{"compound": "chalcopyrite AlAgS2", "method": "vdW-DF-cx", "volume [Å3/atom]": 21, "experiment": "volume 20.80 Å³/atom (diffraction)"}